Calculated properties

At the hybrid DFT (HSE06) level, beta1-Cu3Al [Fm-3m] (+1.5% biaxial strain in the (110) plane) shows a calculated VBM–CBM gap of 0.0 eV. At the SevenNet-l3i5 (machine-learned potential) level, HgAgLiSiS4 [Pc] shows an incompressibility of 42 GPa. At the hybrid DFT (HSE06) level, ZnSr2O3 [P-3m1] shows a calculated smallest direct gap of 4.094 eV. At the SOGGA level, CoPt7 [I4/mmm] (-0.8% biaxial strain in the (001) plane) shows an atomic volume of 14 Å³ per atom. According to r2SCAN-L, CaFeNiSi2 [I-4m2] (-1% biaxial strain in the (001) plane) (remark: doubtful: the average over energy may be far from the value at the Fermi level itself, and can even change the other way) has a D(E) averaged from about 0.2 eV below to about 0.2 eV above EF of 0.423 states/eV per atom. At the PET-MAD-S 1.6 (machine-learned potential) level, W2PbSrS8 [I-4] shows an incompressibility of 40 GPa. At the LDA (VWN) level, IrAg7 [Fm-3m] (on the lattice of IrPd7) shows a D(E) averaged from about 0.2 eV below to about 0.2 eV above EF of 0.401 states/eV per atom. According to PET-OMat-S (machine-learned potential), ordered In0.75Al0.25P [R-3m] has an E_f of -0.1 eV per atom. At the WC level, HgCu2SiS4 [I-42m] shows a calculated smallest direct gap of 0.363 eV. According to r2SCAN+rVV10, MoPtSe4 [C2/m] has a lowest zone-center optical phonon frequency (negative if imaginary) of -52.87 1/cm. According to DFT (r2SCAN), InAuCu [Imma] has a D_calc of 10.84 g cm⁻³, a mean distance to the closest neighbouring atom of 2.671 Å, a unit-cell parameter a of 5.569 Å, a cell length b of 6.820 Å, a cell length c of 6.054 Å and a ⟨dNN⟩ (Cu site, 10-fold coordination) of 2.694 Å. At the DFT (PBEsol) level, Heusler FeCo2Ge [Fm-3m] shows a magnetic moment per atom of 1.4 μ_B/atom. In the lab, it shows a saturation moment per atom of 1.385 μB (full-Heusler).